With HSE06 hybrid DFT, we obtain for MnCu4S5 (I-4) (+2% equibiaxial strain in (001), other strain components zero) an electronic DOS in a window of about ±0.2 eV centered on the Fermi energy of 0.270 states/eV per atom, a degree of spin polarisation around E_F of 98.79 % and a maximum site-projected spin moment of 3.411 μ_B.

With r2SCAN meta-GGA, we obtain for Sr2AgSb (Fm-3m) (remark: doubtful: the gap is so narrow that the bands may be inverted) a hole effective mass (harmonic mean over directions) of 0.082 m_0.

Calculations on In2AlBN4 (P-6m2) with HSE06 hybrid DFT (remark: doubtful) yield a calculated E_g (direct) of 1.050 eV.

With DFT (PBEsol), we obtain for Ca2AuO2I (R-3m) an average volume per atom of 20.9 Å3/atom.

Calculations on Sc4Pd3 (R-3m) with DFT-LDA yield an electronic DOS in a window of about ±0.2 eV centered on the Fermi energy of 0.896 states/eV per atom.

Calculations on InB3N4 (Amm2) (-0.75% biaxial strain in the (010) plane) with mTASK yield a hole effective mass (harmonic mean over directions) of 0.618 m_0.

With DFT (PBEsol), we obtain for alpha-PbO2-type germanium dioxide a calculated energy gap of 1.90 eV. As measured, GeO2 (rutile, P42/mnm) has a band gap of 4.68 eV (10 K, optical absorption).

With HSE06 hybrid DFT, we obtain for Ta12Cu3Ni (I4/mmm) a calculated energy gap of 0.00 eV.

With OFR2, we obtain for tetragonal MnRh2Sb an electronic DOS in a window of about ±0.2 eV centered on the Fermi energy of 0.344 states/eV per atom, an average band velocity magnitude at E_F of 5.654 10⁵ m/s, a degree of spin polarisation around E_F of 9.02 % and a maximum site-projected spin moment of 3.731 μ_B.

Calculations on MgNbCu2 (Fm-3m) with TPSS (remark: doubtful: it includes the strain energy of another functional's geometry) yield an E_form of 0.12 eV atom⁻¹.

With mTASK, we obtain for Cd5OSe4 (I-4m2) a calculated energy gap of 1.77 eV.

With PET-OMat-S (machine-learned potential), we obtain for La2Co4MgZn (Amm2) (remark: without LO-TO splitting) a highest Γ-point phonon frequency of 272 cm^-1.